Computed values

WC run on Ti2CdPb (Pmmm, No. 47), -1.5% equibiaxial strain in (001) (remark: without LO-TO splitting) finished: highest zone-center phonon frequency = 240 cm⁻¹
rVV10 run on Sc2Ge2O5 (P-3m1) finished: calculated band gap = 1.06 eV
PBE0@PBE run on BaMgF2Br2 (Cm, No. 8), same cell size and shape as BaMgF2Cl2 finished: calculated smallest direct gap = 6.109 eV
r²SCAN run on LiBaLaTeO6 (F-43m, No. 216) finished: formation energy = -2.49 eV per atom
GGA-PBE run on W2MoO9 (Cmmm, No. 65) finished: longest distance from W to its first shell of neighbours = 1.917 Å
MACE-MPA-0 (machine-learned potential) run on W2MoSi6 (C2/m, No. 12), +0.5% equibiaxial strain in (010) (remark: without LO-TO splitting) finished: highest zone-center phonon frequency = 393 cm⁻¹
PBE+rVV10L run on YFeNi4Se8 (F-43m, No. 216) (remark: doubtful: it includes the strain energy of another functional's geometry) finished: formation energy = -0.36 eV per atom
PET-OMAD-S (machine-learned potential) run on ordered Hf0.25Ti0.75Si0.5Ge0.5 (Pm, No. 6), +1% uniaxial deformation along [100] finished: energy relative to the unstrained cell = 1.174 meV/atom, uniaxial stress, positive in tension = 2.361 GPa
HSE06@PBE run on ordered Mg0.5Cd0.25Zn0.25O (P4/mmm, No. 123), -2% equibiaxial strain in (110) finished: calculated band gap = 1.69 eV
PET-OMat-S (machine-learned potential) run on HfZr2NbO8 (P-4m2, No. 115) finished: bulk modulus = 166 GPa
GGA-PBEsol run on LaZn (Pm-3m, No. 221) finished: volume = 25.1 Å³ per atom [experimental value: volume 26.37 Å³/atom (diffraction)]
PBEsol+SOC run on La2Ni2I (P-6m2, No. 187), (11-20) biaxial strain, ε∥ = -2.25%, ε⊥ = 0 finished: density of states within about 0.2 eV of the Fermi level = 0.906 states/eV per atom
r2SCAN+rVV10 run on GeSe, sheet finished: calculated band gap = 1.08 eV
r²SCAN run on Au4InBi (R3, No. 146) finished: density = 14.78 g/cm³, mean distance to the nearest neighbour = 2.876 Å, lattice constant a = 5.631 Å, lattice constant c = 13.65 Å, mean distance from the Bi site to its 16 nearest neighbours = 3.334 Å
r2SCAN+D3(BJ)-ATM run on Nb4As3P (P1), P1 order with 44% unlike pairs finished: calculated band gap = 0.00 eV
LDA run on FeOCl-type TiNBr, -1.5% equibiaxial strain in (001) finished: lowest optical phonon at the zone centre (negative if imaginary) = 74.33 cm⁻¹
MACE-MPA-0+D3(BJ) (machine-learned potential) run on ordered Mg0.4Zn0.6S0.6Se0.4 (R3m, No. 160) finished: volume = 22.0 Å³ per atom
HSE06@PBE run on CsNiCl3-type CsCdBr3 finished: calculated band gap = 3.98 eV [experimental value: optical gap 4.1 eV (experimental value quoted from earlier work)]
HSE03 run on ordered InSe0.125S0.125Te0.75 (Cmm2, No. 35) finished: calculated smallest direct gap = 0.240 eV
rev-vdW-DF2 run on CuInAg (I4mm, No. 107) (remark: doubtful) finished: mean Fermi velocity = 11.85 10⁵ m/s
PET-OMat-S (machine-learned potential) run on GaInNSb (P4/mmm, No. 123) finished: bulk modulus = 71 GPa
GGA-PBEsol run on ZrCrN2 (P-6m2, No. 187) (remark: not the ground state) finished: volume = 12.3 Å³ per atom
PBE+D3 run on In2GaSb3 (Cm, No. 8) finished: volume = 33.7 Å³ per atom
rev-vdW-DF2 run on ordered SnSi1.5Ge0.5C2 (P3m1, No. 156) finished: formation energy = 0.16 eV per atom